Relaxed structures from a DFT study of Ge on As's site in InAs (F-43m)

They can include metastable forms and reference structures, such as a clean host or a free molecule. Learned potentials proposed many of the starting structures, and made any amorphous part.

A periodic cell (As26GeIn27, charge -1), relaxed in r2SCAN+rVV10:
54
Lattice="9.1235 0 -9.1235 0 9.1235 -9.1235 9.1235 9.1235 0" pbc="T T T"
In 9.176 9.167 -18.199
In 12.134 12.131 -18.216
In 15.213 15.216 -18.236
As 13.685 13.685 -16.751
Ge 10.646 10.667 -16.725
As 16.73 16.733 -16.739
In 12.12 9.165 -15.253
In 9.119 6.103 -15.196
In 6.097 9.121 -15.198
In 9.146 12.123 -15.238
In 15.185 12.169 -15.204
In 12.166 15.188 -15.207
As 10.657 7.61 -13.687
As 13.677 10.62 -13.695
As 7.596 10.653 -13.678
As 10.622 13.678 -13.697
As 16.727 13.674 -13.689
As 13.679 16.719 -13.691
In 12.157 6.093 -12.164
In 9.123 9.124 -12.172
In 15.212 9.147 -12.164
In 12.167 12.169 -12.187
In 9.143 15.209 -12.166
In 15.205 15.201 -12.167
In 9.124 3.046 -12.143
In 3.049 9.121 -12.149
As 10.662 4.563 -10.643
As 7.604 7.597 -10.646
As 13.692 7.605 -10.649
As 10.644 10.646 -10.65
As 16.736 10.625 -10.634
As 4.565 10.657 -10.648
As 7.605 13.693 -10.647
As 13.682 13.674 -10.646
As 10.632 16.729 -10.643
In 6.105 3.049 -9.124
In 3.052 6.102 -9.129
In 9.126 6.074 -9.126
In 6.074 9.123 -9.129
In 12.17 9.13 -9.124
In 9.126 12.172 -9.121
As 7.608 4.565 -7.588
As 4.562 7.609 -7.592
As 10.645 7.599 -7.605
As 7.597 10.644 -7.604
As 13.694 10.646 -7.601
As 10.645 13.697 -7.603
In 3.043 3.048 -6.081
In 6.087 6.093 -6.094
In 9.124 9.127 -6.079
As 4.563 4.571 -4.564
As 7.602 7.602 -4.557
As 10.646 10.643 -4.555
In 6.083 3.046 -3.039

A periodic cell (As26GeIn27, charge +1), relaxed in r2SCAN+rVV10:
54
Lattice="9.1235 0 -9.1235 0 9.1235 -9.1235 9.1235 9.1235 0" pbc="T T T"
In 9.168 9.156 -18.213
In 15.224 15.223 -18.239
Ge 10.643 10.635 -16.719
As 13.694 13.694 -16.719
As 16.735 16.718 -16.725
In 9.128 6.101 -15.186
In 6.112 9.147 -15.203
In 12.139 9.175 -15.222
In 15.198 12.172 -15.194
In 12.186 15.236 -15.185
As 10.665 7.593 -13.675
As 13.693 10.619 -13.677
As 7.638 10.658 -13.697
As 10.66 13.701 -13.661
As 16.728 13.674 -13.679
As 13.705 16.746 -13.673
In 6.084 6.087 -12.163
In 9.138 9.136 -12.167
In 15.217 9.149 -12.151
In 12.185 12.171 -12.163
In 9.122 3.046 -12.148
In 3.049 9.144 -12.145
In 9.13 15.229 -12.144
As 10.645 4.572 -10.65
As 7.595 7.614 -10.651
As 13.699 7.592 -10.639
As 10.656 10.639 -10.642
As 16.742 10.617 -10.631
As 4.553 10.655 -10.618
As 7.616 13.671 -10.632
As 13.699 13.674 -10.635
As 10.652 16.717 -10.638
In 6.111 3.046 -9.12
In 12.131 3.093 -9.087
In 3.061 6.099 -9.116
In 9.118 6.108 -9.129
In 6.079 9.138 -9.109
In 12.174 9.129 -9.118
In 9.14 12.166 -9.109
As 7.601 4.575 -7.596
As 4.568 7.6 -7.582
As 10.649 7.594 -7.599
As 7.605 10.64 -7.592
As 13.698 10.638 -7.604
As 10.648 13.69 -7.597
In 9.177 3.108 -6.105
In 6.078 6.101 -6.062
In 9.126 9.126 -6.075
In 12.157 12.159 -6.09
As 4.56 4.536 -4.564
As 10.642 10.635 -4.553
As 7.604 7.594 -4.548
In 6.095 3.065 -3.034
In 3.062 6.097 -3.04

A periodic cell (As26GeIn27, charge +1, atomic moments summing to 1.2 μB), relaxed in r2SCAN+rVV10:
54
Lattice="9.1235 0 -9.1235 0 9.1235 -9.1235 9.1235 9.1235 0" pbc="T T T"
Ge 10.64 10.64 -16.734
As 13.689 13.679 -16.735
As 16.73 16.734 -16.733
In 9.126 6.098 -15.212
In 12.176 9.187 -15.189
In 9.122 12.152 -15.183
As 10.646 7.61 -13.695
As 7.586 10.631 -13.669
As 13.708 10.646 -13.667
As 10.643 13.679 -13.686
As 16.733 13.684 -13.688
As 13.682 16.71 -13.685
In 9.124 3.045 -12.165
In 6.084 6.079 -12.164
In 9.125 9.122 -12.156
In 12.167 12.172 -12.161
As 4.578 10.634 -10.661
As 16.71 10.64 -10.657
As 10.65 4.551 -10.646
As 7.604 7.585 -10.643
As 13.681 7.599 -10.643
As 10.643 10.642 -10.648
As 7.611 13.688 -10.64
As 13.682 13.685 -10.638
As 10.636 16.735 -10.639
In 9.124 0.056 -9.124
In 6.08 3.045 -9.122
In 3.037 6.098 -9.123
In 9.132 6.08 -9.119
In 15.216 6.097 -9.126
In 6.092 9.126 -9.122
In 12.162 9.131 -9.122
In 3.057 12.154 -9.126
In 9.13 12.167 -9.119
As 7.608 4.548 -7.603
As 4.553 7.613 -7.603
As 10.647 7.596 -7.605
As 7.605 10.64 -7.604
As 13.686 10.635 -7.604
As 10.643 13.687 -7.605
In 6.082 6.096 -6.081
In 12.166 6.079 -6.088
In 9.131 9.13 -6.088
In 15.202 9.121 -6.08
In 6.09 12.173 -6.085
In 12.155 12.157 -6.094
As 4.548 4.561 -4.582
As 7.609 7.597 -4.569
As 10.642 10.638 -4.56
In 3.043 0.001 -3.044
In 6.081 3.082 -3.043
In 3.048 6.096 -3.047
In 9.129 6.096 -3.037
In 6.089 9.118 -3.041

A periodic cell (As26GeIn27, atomic moments summing to 0.6 μB), relaxed in r2SCAN+rVV10:
54
Lattice="9.1235 0 -9.1235 0 9.1235 -9.1235 9.1235 9.1235 0" pbc="T T T"
In 9.167 9.161 -18.208
Ge 10.644 10.647 -16.727
As 13.689 13.683 -16.744
As 16.728 16.723 -16.736
In 9.12 6.1 -15.194
In 6.09 9.124 -15.207
In 12.126 9.161 -15.246
In 15.189 12.17 -15.2
In 12.168 15.196 -15.205
As 10.656 7.601 -13.684
As 7.606 10.642 -13.689
As 13.676 10.619 -13.697
As 10.63 13.681 -13.685
As 16.727 13.672 -13.686
As 13.682 16.718 -13.689
In 12.166 6.098 -12.165
In 3.041 9.125 -12.159
In 9.128 9.126 -12.167
In 15.208 9.154 -12.167
In 12.171 12.167 -12.181
In 15.205 15.202 -12.166
In 9.123 3.045 -12.147
As 13.692 7.604 -10.65
As 10.655 4.563 -10.648
As 7.601 7.595 -10.647
As 4.559 10.643 -10.643
As 10.646 10.642 -10.647
As 16.736 10.62 -10.637
As 7.605 13.681 -10.644
As 13.685 13.67 -10.646
As 10.636 16.722 -10.644
In 6.103 3.045 -9.127
In 12.136 3.044 -9.098
In 3.054 6.099 -9.129
In 9.126 6.083 -9.124
In 15.212 6.098 -9.122
In 6.081 9.127 -9.122
In 12.17 9.13 -9.122
In 9.131 12.172 -9.116
As 7.602 4.562 -7.596
As 4.566 7.601 -7.595
As 10.646 7.595 -7.603
As 7.599 10.644 -7.601
As 13.691 10.643 -7.604
As 10.646 13.695 -7.601
In 3.04 3.045 -6.085
In 9.149 3.043 -6.11
In 6.086 6.098 -6.085
In 9.125 9.13 -6.081
As 4.561 4.561 -4.567
As 7.601 7.601 -4.557
As 10.643 10.642 -4.558
In 6.082 3.059 -3.043
In 9.131 6.095 -3.038

A periodic cell (As63GeIn64, charge +1), relaxed in r2SCAN+rVV10:
128
Lattice="-12.1647 0 12.1647 0 12.1647 12.1647 -12.1647 12.1647 0" pbc="T T T"
In -9.125 6.089 3.04
In -12.163 9.141 3.046
In -6.083 9.123 3.046
In -15.182 12.175 3.031
As -13.659 13.699 4.542
As -4.557 4.554 4.559
As -7.597 7.592 4.568
As -10.627 10.632 4.57
In -6.083 0.006 6.078
In -3.03 3.045 6.076
In -12.167 6.083 6.086
In -6.078 6.08 6.086
In -15.201 9.13 6.08
In -9.119 9.12 6.085
In -12.153 12.171 6.067
In -6.076 12.167 6.09
As -7.606 4.555 7.606
As -10.648 7.603 7.601
As -4.561 7.598 7.604
As -7.599 10.637 7.603
As -13.682 10.652 7.597
As -16.724 13.68 7.604
As -10.638 13.685 7.6
As -13.68 16.721 7.603
In -12.175 3.038 9.135
In -6.089 3.045 9.132
In -15.207 6.086 9.122
In -9.126 6.095 9.116
In -3.042 6.081 9.124
In -18.249 9.13 9.128
In -12.163 9.134 9.118
In -6.081 9.128 9.126
In 0 9.122 9.124
In -21.295 12.172 9.141
In -15.201 12.169 9.128
In -9.119 12.167 9.121
In -12.156 15.207 9.125
As -10.646 4.574 10.634
As -13.693 7.617 10.637
As -7.603 7.598 10.645
As -10.642 10.645 10.643
As -4.558 10.637 10.644
As -16.733 10.653 10.648
As -13.681 13.687 10.647
As -7.6 13.683 10.644
As -16.728 16.72 10.649
As -10.642 16.728 10.646
As -13.687 19.758 10.642
As -19.787 13.698 10.666
In -15.187 3.038 12.159
In -9.17 3.071 12.204
In -18.242 6.082 12.163
In -12.175 6.099 12.155
In -6.077 6.094 12.167
In -21.283 9.141 12.167
In -15.212 9.135 12.167
In -9.123 9.127 12.166
In -24.299 12.194 12.188
In -18.265 12.171 12.176
In -12.163 12.167 12.166
In -6.076 12.168 12.163
In -15.205 15.206 12.173
In -9.121 15.209 12.164
In -12.16 18.255 12.169
In -15.205 21.285 12.164
As -13.69 4.574 13.688
As -16.729 7.604 13.683
As -10.643 7.599 13.686
As -19.763 10.636 13.705
As -13.686 10.645 13.688
As -7.601 10.645 13.684
Ge -22.811 13.663 13.687
As -16.732 13.685 13.69
As -10.643 13.686 13.686
As -4.554 13.684 13.682
As -19.763 16.736 13.686
As -13.683 16.728 13.687
As -7.603 16.728 13.685
As -16.725 19.766 13.69
As -10.642 19.772 13.687
As -13.687 22.796 13.67
In -12.114 3.078 15.168
In -15.213 6.097 15.205
In -12.164 9.128 15.206
In -6.072 9.138 15.205
In -21.316 12.202 15.186
In -15.21 12.168 15.21
In -9.124 12.167 15.205
In -18.262 15.204 15.214
In -12.166 15.209 15.208
In -6.08 15.207 15.199
In -15.207 18.248 15.21
In -21.275 18.266 15.217
As -13.684 7.598 16.728
As -16.727 10.638 16.73
As -10.645 10.645 16.728
As -19.76 13.662 16.737
As -13.686 13.683 16.729
As -7.604 13.687 16.724
As -22.804 16.743 16.74
As -16.73 16.722 16.727
As -10.645 16.728 16.726
As -19.757 19.784 16.735
As -13.683 19.764 16.726
As -16.715 22.819 16.724
In -15.204 9.129 18.248
In -21.276 15.205 18.238
In -15.209 15.206 18.249
In -9.13 15.207 18.247
In -18.244 18.25 18.249
In -12.162 6.098 18.258
In -9.122 9.136 18.255
In -12.166 12.167 18.252
As -13.686 10.638 19.771
As -16.726 13.682 19.769
As -10.647 13.683 19.773
As -19.763 16.723 19.768
As -13.687 16.722 19.77
As -22.801 19.768 19.772
As -16.726 19.773 19.768
As -19.766 22.818 19.775
In -15.21 12.168 21.284
In -18.242 15.207 21.288
In -21.283 18.249 21.289
As -13.69 13.659 22.803
As -16.719 16.721 22.809
As -19.766 19.765 22.813
As -22.821 22.795 22.804

A periodic cell (As63GeIn64, atomic moments summing to 0.6 μB), relaxed in r2SCAN+rVV10:
128
Lattice="-12.1647 0 12.1647 0 12.1647 12.1647 -12.1647 12.1647 0" pbc="T T T"
In -6.08 3.042 3.037
In -9.126 6.092 3.039
In -12.167 9.143 3.046
In -6.082 9.125 3.04
In -15.193 12.163 3.038
As -4.56 4.561 4.561
As -7.6 7.602 4.565
As -10.629 10.638 4.567
As -13.679 13.694 4.555
In -9.128 3.042 6.084
In -3.039 3.043 6.08
In -12.168 6.083 6.086
In -6.082 6.084 6.082
In -15.204 9.124 6.08
In -9.125 9.124 6.083
In -12.161 12.164 6.07
As -7.603 4.561 7.604
As -10.645 7.604 7.601
As -4.562 7.602 7.603
As -13.683 10.644 7.601
As -7.6 10.642 7.6
As -16.727 13.68 7.603
As -10.645 13.685 7.599
As -13.685 16.724 7.602
In -12.17 3.04 9.14
In -6.086 3.043 9.126
In -15.206 6.081 9.123
In -9.126 6.092 9.118
In -3.042 6.083 9.123
In -18.249 9.124 9.127
In -12.164 9.123 9.123
In -6.083 9.13 9.124
In 0.001 9.123 9.123
In -21.292 12.163 9.137
In -15.204 12.163 9.126
In -9.122 12.167 9.118
In -12.16 15.207 9.123
As -10.633 4.568 10.637
As -13.686 7.603 10.644
As -7.6 7.6 10.642
As -16.728 10.645 10.647
As -10.642 10.644 10.643
As -4.558 10.641 10.642
As -13.685 13.686 10.645
As -7.601 13.684 10.643
As -16.728 16.724 10.645
As -10.644 16.73 10.646
As -13.689 19.765 10.641
As -19.775 13.694 10.65
In -15.189 3.039 12.16
In -9.16 3.038 12.199
In -18.243 6.083 12.162
In -12.167 6.077 12.162
In -6.077 6.091 12.166
In -21.284 9.142 12.162
In -15.207 9.124 12.165
In -9.123 9.123 12.165
In -3.041 9.124 12.165
In -24.298 12.195 12.193
In -18.261 12.165 12.168
In -12.164 12.164 12.165
In -6.076 12.168 12.163
In -15.207 15.207 12.17
In -9.121 15.208 12.163
In -12.161 18.258 12.169
As -13.691 4.567 13.696
As -16.729 7.604 13.684
As -10.645 7.598 13.685
As -19.764 10.639 13.701
As -13.687 10.644 13.687
As -7.601 10.644 13.683
Ge -22.81 13.674 13.683
As -16.732 13.685 13.685
As -10.644 13.686 13.685
As -4.555 13.685 13.685
As -19.761 16.732 13.674
As -13.684 16.73 13.686
As -7.603 16.729 13.685
As -16.725 19.768 13.687
As -10.643 19.778 13.686
As -13.69 22.802 13.671
In -15.211 6.091 15.203
In -12.165 9.123 15.207
In -6.082 9.123 15.205
In -21.32 12.199 15.176
In -15.212 12.167 15.207
In -9.124 12.164 15.206
In -24.294 15.202 15.171
In -18.264 15.204 15.21
In -12.167 15.209 15.208
In -21.287 18.24 15.207
In -15.209 18.247 15.209
As -13.688 7.6 16.729
As -16.73 10.642 16.729
As -10.646 10.644 16.729
As -19.764 13.666 16.73
As -13.687 13.684 16.728
As -7.604 13.686 16.726
As -22.82 16.732 16.734
As -16.73 16.721 16.725
As -10.644 16.729 16.726
As -19.768 19.766 16.727
As -13.683 19.765 16.724
As -16.725 22.808 16.724
In -15.206 9.129 18.247
In -9.124 9.123 18.247
In -18.244 12.172 18.25
In -6.085 12.163 18.245
In -21.285 15.203 18.231
In -18.246 18.246 18.248
In -12.162 6.091 18.252
In -12.166 12.168 18.253
In -15.209 15.207 18.25
As -13.688 10.641 19.771
As -16.727 13.684 19.768
As -10.644 13.685 19.774
As -19.769 16.721 19.764
As -13.684 16.721 19.77
As -22.808 19.767 19.77
As -16.727 19.769 19.768
As -19.77 22.808 19.769
In -15.209 12.172 21.285
In -18.244 15.207 21.285
In -21.285 18.247 21.285
As -13.689 13.664 22.805
As -16.724 16.721 22.81
As -19.77 19.765 22.811
As -22.823 22.8 22.803

A periodic cell (As63GeIn64, charge -1), relaxed in r2SCAN+rVV10:
128
Lattice="-12.1647 0 12.1647 0 12.1647 12.1647 -12.1647 12.1647 0" pbc="T T T"
In -6.075 3.041 3.041
In -9.125 6.091 3.041
In -12.168 9.143 3.047
In -15.187 12.16 3.047
As -4.559 4.566 4.565
As -7.6 7.608 4.565
As -10.629 10.643 4.564
As -13.693 13.701 4.569
In -9.125 3.04 6.091
In -12.168 6.083 6.089
In -6.084 6.083 6.081
In -15.206 9.121 6.083
In -9.131 9.126 6.081
In -18.245 12.16 6.085
In -12.167 12.163 6.065
In -15.209 15.202 6.086
As -7.599 4.566 7.606
As -10.642 7.604 7.603
As -4.561 7.603 7.604
As -13.682 10.644 7.602
As -7.599 10.642 7.598
As -16.728 13.685 7.604
As -10.646 13.685 7.596
As -13.687 16.73 7.6
In -12.164 3.04 9.149
In -15.204 6.077 9.126
In -9.13 6.084 9.123
In -18.247 9.122 9.124
In -12.167 9.119 9.123
In -6.083 9.127 9.125
In -21.285 12.16 9.144
In -15.209 12.161 9.121
In -9.123 12.166 9.115
In -18.247 15.202 9.124
In -12.164 15.206 9.117
In -15.203 18.247 9.126
As -10.622 4.563 10.642
As -13.68 7.595 10.65
As -7.598 7.599 10.641
As -16.728 10.644 10.647
As -10.641 10.642 10.642
As -4.556 10.642 10.641
As -19.763 13.7 10.639
As -13.687 13.686 10.643
As -7.6 13.682 10.644
As -16.728 16.73 10.641
As -10.645 16.729 10.644
As -13.687 19.772 10.643
In -15.182 3.041 12.166
In -18.242 6.083 12.161
In -12.163 6.058 12.166
In -21.284 9.142 12.162
In -15.207 9.119 12.162
In -9.123 9.116 12.166
In -24.288 12.197 12.206
In -18.266 12.162 12.162
In -12.166 12.162 12.163
In -6.071 12.167 12.168
In -21.32 15.169 12.199
In -15.213 15.206 12.167
In -9.121 15.208 12.163
In -18.244 18.249 12.171
In -12.162 18.258 12.168
In -15.203 21.291 12.172
As -13.688 4.564 13.707
As -16.727 7.604 13.687
As -10.644 7.594 13.685
As -19.766 10.642 13.7
As -13.687 10.642 13.688
As -7.599 10.643 13.684
Ge -22.81 13.695 13.684
As -16.735 13.684 13.683
As -10.643 13.685 13.685
As -4.551 13.685 13.69
As -19.763 16.729 13.665
As -13.686 16.729 13.684
As -7.601 16.729 13.687
As -16.725 19.769 13.685
As -10.643 19.778 13.687
As -13.687 22.806 13.673
In -15.207 6.084 15.199
In -18.249 9.126 15.199
In -12.164 9.115 15.206
In -21.33 12.2 15.163
In -15.214 12.166 15.206
In -9.121 12.162 15.209
In -24.299 15.165 15.174
In -18.271 15.204 15.205
In -12.167 15.208 15.209
In -21.291 18.22 15.203
In -15.211 18.248 15.209
In -18.248 21.281 15.209
As -13.688 7.599 16.731
As -16.731 10.641 16.731
As -10.646 10.642 16.73
As -19.77 13.665 16.724
As -13.686 13.682 16.729
As -7.601 13.686 16.729
As -22.83 16.727 16.729
As -16.731 16.718 16.722
As -10.642 16.728 16.73
As -19.774 19.758 16.721
As -13.683 19.765 16.725
As -16.727 22.807 16.724
In -15.204 9.126 18.247
In -18.248 12.175 18.245
In -21.29 15.204 18.223
In -24.321 18.247 18.247
In -18.249 18.242 18.245
In -21.286 21.282 18.248
In -12.163 12.166 18.258
In -15.209 15.207 18.251
As -13.688 10.641 19.774
As -16.726 13.682 19.768
As -10.641 13.684 19.779
As -19.772 16.718 19.763
As -13.68 16.718 19.773
As -22.809 19.768 19.768
As -16.726 19.762 19.768
As -19.77 22.808 19.769
In -15.203 12.175 21.291
In -18.244 15.207 21.285
In -21.285 18.247 21.283
In -24.321 21.289 21.29
As -13.682 13.665 22.813
As -16.722 16.718 22.813
As -19.77 19.765 22.811
As -22.822 22.805 22.807

A periodic cell (As26GeIn27, net moment 1 μB), relaxed in HSE06:
54
Lattice="9.1235 0 -9.1235 0 9.1235 -9.1235 9.1235 9.1235 0" pbc="T T T"
In 9.153 9.149 -18.222
Ge 10.646 10.629 -16.727
As 13.694 13.69 -16.732
As 16.727 16.72 -16.732
In 9.119 6.091 -15.199
In 12.139 9.151 -15.231
In 15.197 12.165 -15.201
As 10.65 7.596 -13.683
As 7.61 10.637 -13.694
As 13.685 10.627 -13.688
As 10.641 13.689 -13.677
As 16.725 13.677 -13.686
As 13.687 16.721 -13.685
In 9.118 3.042 -12.155
In 12.17 6.099 -12.167
In 9.132 9.124 -12.164
In 15.208 9.147 -12.166
In 12.171 12.163 -12.175
In 15.207 15.201 -12.165
As 10.648 4.569 -10.656
As 7.6 7.601 -10.648
As 13.692 7.604 -10.648
As 4.554 10.638 -10.639
As 10.646 10.644 -10.643
As 16.729 10.627 -10.643
As 7.607 13.682 -10.642
As 13.686 13.676 -10.647
As 10.641 16.718 -10.646
In 6.094 3.041 -9.132
In 12.139 3.066 -9.1
In 3.051 6.09 -9.129
In 9.124 6.088 -9.126
In 15.212 6.097 -9.124
In 6.083 9.125 -9.117
In 12.17 9.127 -9.124
In 9.131 12.169 -9.117
As 7.595 4.568 -7.602
As 4.566 7.597 -7.598
As 10.645 7.602 -7.604
As 7.605 10.644 -7.602
As 13.688 10.645 -7.605
As 10.646 13.692 -7.603
In 9.15 3.065 -6.107
In 6.083 6.098 -6.08
In 12.166 6.083 -6.082
In 9.125 9.127 -6.08
In 15.208 9.12 -6.089
In 12.162 12.167 -6.087
As 4.561 4.558 -4.566
As 7.602 7.603 -4.558
As 10.644 10.645 -4.561
In 6.084 3.06 -3.041
In 9.127 6.096 -3.038
In 12.16 9.12 -3.041

A periodic cell (As26GeIn27, charge -1), relaxed in HSE06:
54
Lattice="9.1235 0 -9.1235 0 9.1235 -9.1235 9.1235 9.1235 0" pbc="T T T"
In 9.176 9.167 -18.199
In 12.134 12.131 -18.216
In 15.213 15.216 -18.236
As 13.685 13.685 -16.751
Ge 10.646 10.667 -16.725
As 16.73 16.733 -16.739
In 12.12 9.165 -15.253
In 9.119 6.103 -15.196
In 6.097 9.121 -15.198
In 9.146 12.123 -15.238
In 15.185 12.169 -15.204
In 12.166 15.188 -15.207
As 10.657 7.61 -13.687
As 13.677 10.62 -13.695
As 7.596 10.653 -13.678
As 10.622 13.678 -13.697
As 16.727 13.674 -13.689
As 13.679 16.719 -13.691
In 12.157 6.093 -12.164
In 9.123 9.124 -12.172
In 15.212 9.147 -12.164
In 12.167 12.169 -12.187
In 9.143 15.209 -12.166
In 15.205 15.201 -12.167
In 9.124 3.046 -12.143
In 3.049 9.121 -12.149
As 10.662 4.563 -10.643
As 7.604 7.597 -10.646
As 13.692 7.605 -10.649
As 10.644 10.646 -10.65
As 16.736 10.625 -10.634
As 4.565 10.657 -10.648
As 7.605 13.693 -10.647
As 13.682 13.674 -10.646
As 10.632 16.729 -10.643
In 6.105 3.049 -9.124
In 3.052 6.102 -9.129
In 9.126 6.074 -9.126
In 6.074 9.123 -9.129
In 12.17 9.13 -9.124
In 9.126 12.172 -9.121
As 7.608 4.565 -7.588
As 4.562 7.609 -7.592
As 10.645 7.599 -7.605
As 7.597 10.644 -7.604
As 13.694 10.646 -7.601
As 10.645 13.697 -7.603
In 3.043 3.048 -6.081
In 6.087 6.093 -6.094
In 9.124 9.127 -6.079
As 4.563 4.571 -4.564
As 7.602 7.602 -4.557
As 10.646 10.643 -4.555
In 6.083 3.046 -3.039

A periodic cell (As26GeIn27, charge +1, net moment 2 μB), relaxed in HSE06 with forces of up to 0.15 eV/Å left:
54
Lattice="9.1235 0 -9.1235 0 9.1235 -9.1235 9.1235 9.1235 0" pbc="T T T"
Ge 10.635 10.626 -16.742
As 13.694 13.682 -16.722
As 16.728 16.731 -16.728
In 12.199 9.179 -15.164
In 9.106 12.168 -15.16
As 10.638 7.611 -13.691
As 7.582 10.616 -13.668
As 13.717 10.66 -13.656
As 10.653 13.682 -13.68
As 16.731 13.692 -13.687
As 13.685 16.711 -13.685
In 15.206 15.203 -12.165
In 9.125 9.122 -12.144
In 12.168 12.171 -12.149
As 4.579 10.619 -10.665
As 16.703 10.652 -10.668
As 10.642 4.549 -10.648
As 7.604 7.583 -10.643
As 13.68 7.601 -10.641
As 10.645 10.643 -10.641
As 7.61 13.687 -10.64
As 13.684 13.692 -10.639
As 10.639 16.732 -10.642
In 18.222 9.169 -9.15
In 3.033 6.092 -9.125
In 9.134 6.085 -9.12
In 6.103 9.126 -9.124
In 12.162 9.13 -9.121
In 3.081 12.17 -9.143
In 9.129 12.167 -9.121
In 15.192 12.165 -9.127
As 7.605 4.546 -7.612
As 4.555 7.614 -7.611
As 10.647 7.6 -7.604
As 7.61 10.643 -7.604
As 13.68 10.641 -7.602
As 10.643 13.686 -7.606
In 0.001 6.09 -6.09
In 6.081 6.096 -6.073
In 12.166 6.086 -6.087
In 9.132 9.13 -6.088
In 15.192 9.119 -6.087
In 6.101 12.172 -6.083
In 12.155 12.163 -6.092
As 4.552 4.559 -4.575
As 7.612 7.6 -4.57
As 10.645 10.64 -4.565
In 12.162 9.118 -3.054
In 9.122 12.167 -3.055
In 6.084 3.08 -3.041
In 3.052 6.095 -3.046
In 9.124 6.095 -3.038
In 6.088 9.112 -3.041
In 6.091 6.096 -0.007

A periodic cell (As26GeIn27, charge +1), relaxed in HSE06:
54
Lattice="9.1235 0 -9.1235 0 9.1235 -9.1235 9.1235 9.1235 0" pbc="T T T"
Ge 10.648 10.602 -16.728
As 13.698 13.686 -16.722
As 16.725 16.717 -16.739
In 9.123 6.099 -15.204
In 12.149 9.161 -15.212
In 15.207 12.164 -15.197
As 10.657 7.588 -13.679
As 7.623 10.621 -13.705
As 13.693 10.63 -13.68
As 10.653 13.687 -13.673
As 16.726 13.682 -13.686
As 13.692 16.73 -13.681
In 6.083 6.084 -12.165
In 9.141 9.123 -12.16
In 15.209 9.141 -12.165
In 12.177 12.164 -12.163
In 18.239 12.164 -12.166
As 10.638 4.565 -10.659
As 7.596 7.606 -10.65
As 16.723 10.63 -10.65
As 13.691 7.595 -10.648
As 4.543 10.624 -10.626
As 10.65 10.64 -10.642
As 7.608 13.667 -10.642
As 13.688 13.682 -10.643
As 10.634 16.715 -10.649
In 9.141 0.035 -9.113
In 12.143 3.108 -9.105
In 3.045 6.1 -9.125
In 9.119 6.095 -9.129
In 6.085 9.127 -9.106
In 12.166 9.124 -9.124
In 9.134 12.167 -9.116
In 15.208 12.162 -9.132
As 7.595 4.561 -7.611
As 4.567 7.592 -7.591
As 10.646 7.591 -7.604
As 7.608 10.641 -7.599
As 13.682 10.64 -7.608
As 10.644 13.693 -7.605
In 9.146 3.106 -6.097
In 6.08 6.096 -6.076
In 12.173 6.094 -6.078
In 9.126 9.124 -6.084
In 15.205 9.124 -6.1
In 12.155 12.166 -6.093
As 4.56 4.541 -4.568
As 7.602 7.595 -4.561
As 10.641 10.64 -4.566
In 6.085 3.064 -3.041
In 3.052 6.096 -3.046
In 9.119 6.097 -3.038
In 12.151 9.124 -3.045
In 6.09 6.097 -0.007

A periodic cell (As26GeIn27, net moment 1 μB), relaxed in DD-RSH-CAM:
54
Lattice="9.1235 0 -9.1235 0 9.1235 -9.1235 9.1235 9.1235 0" pbc="T T T"
In 9.152 9.147 -18.223
Ge 10.646 10.633 -16.727
As 13.695 13.691 -16.733
As 16.726 16.719 -16.732
In 9.119 6.091 -15.198
In 12.14 9.149 -15.23
In 15.196 12.165 -15.201
In 12.167 15.206 -15.206
As 10.65 7.595 -13.682
As 7.609 10.638 -13.692
As 13.684 10.626 -13.689
As 10.64 13.69 -13.677
As 16.725 13.676 -13.686
As 13.687 16.721 -13.685
In 9.118 3.042 -12.154
In 12.17 6.098 -12.167
In 9.131 9.125 -12.165
In 15.208 9.147 -12.166
In 12.171 12.163 -12.175
In 15.206 15.201 -12.165
As 10.649 4.57 -10.657
As 7.6 7.601 -10.648
As 13.692 7.604 -10.648
As 4.556 10.639 -10.64
As 10.646 10.644 -10.643
As 16.73 10.626 -10.643
As 7.608 13.681 -10.642
As 13.686 13.675 -10.647
As 10.641 16.718 -10.647
In 6.095 3.041 -9.131
In 12.141 3.066 -9.103
In 3.051 6.091 -9.129
In 9.124 6.087 -9.127
In 15.212 6.097 -9.124
In 6.083 9.126 -9.118
In 12.17 9.127 -9.124
In 9.131 12.169 -9.117
As 7.595 4.569 -7.601
As 4.567 7.596 -7.598
As 10.645 7.601 -7.604
As 7.604 10.644 -7.602
As 13.689 10.645 -7.605
As 10.646 13.693 -7.603
In 9.146 3.065 -6.105
In 6.082 6.098 -6.08
In 9.125 9.128 -6.08
In 15.209 9.121 -6.088
In 12.162 12.167 -6.087
As 4.561 4.557 -4.566
As 7.602 7.603 -4.557
As 10.644 10.645 -4.56
In 6.084 3.06 -3.041
In 9.127 6.096 -3.037
In 12.161 9.121 -3.04

A periodic cell (As26GeIn27, charge -1), relaxed in DD-RSH-CAM with forces of up to 0.10 eV/Å left:
54
Lattice="9.1235 0 -9.1235 0 9.1235 -9.1235 9.1235 9.1235 0" pbc="T T T"
In 9.176 9.167 -18.199
In 12.134 12.131 -18.216
In 15.213 15.216 -18.236
As 13.685 13.685 -16.751
Ge 10.646 10.667 -16.725
As 16.73 16.733 -16.739
In 12.12 9.165 -15.253
In 9.119 6.103 -15.196
In 6.097 9.121 -15.198
In 9.146 12.123 -15.238
In 15.185 12.169 -15.204
In 12.166 15.188 -15.207
As 10.657 7.61 -13.687
As 13.677 10.62 -13.695
As 7.596 10.653 -13.678
As 10.622 13.678 -13.697
As 16.727 13.674 -13.689
As 13.679 16.719 -13.691
In 12.157 6.093 -12.164
In 9.123 9.124 -12.172
In 15.212 9.147 -12.164
In 12.167 12.169 -12.187
In 9.143 15.209 -12.166
In 15.205 15.201 -12.167
In 9.124 3.046 -12.143
In 3.049 9.121 -12.149
As 10.662 4.563 -10.643
As 7.604 7.597 -10.646
As 13.692 7.605 -10.649
As 10.644 10.646 -10.65
As 16.736 10.625 -10.634
As 4.565 10.657 -10.648
As 7.605 13.693 -10.647
As 13.682 13.674 -10.646
As 10.632 16.729 -10.643
In 6.105 3.049 -9.124
In 3.052 6.102 -9.129
In 9.126 6.074 -9.126
In 6.074 9.123 -9.129
In 12.17 9.13 -9.124
In 9.126 12.172 -9.121
As 7.608 4.565 -7.588
As 4.562 7.609 -7.592
As 10.645 7.599 -7.605
As 7.597 10.644 -7.604
As 13.694 10.646 -7.601
As 10.645 13.697 -7.603
In 3.043 3.048 -6.081
In 6.087 6.093 -6.094
In 9.124 9.127 -6.079
As 4.563 4.571 -4.564
As 7.602 7.602 -4.557
As 10.646 10.643 -4.555
In 6.083 3.046 -3.039
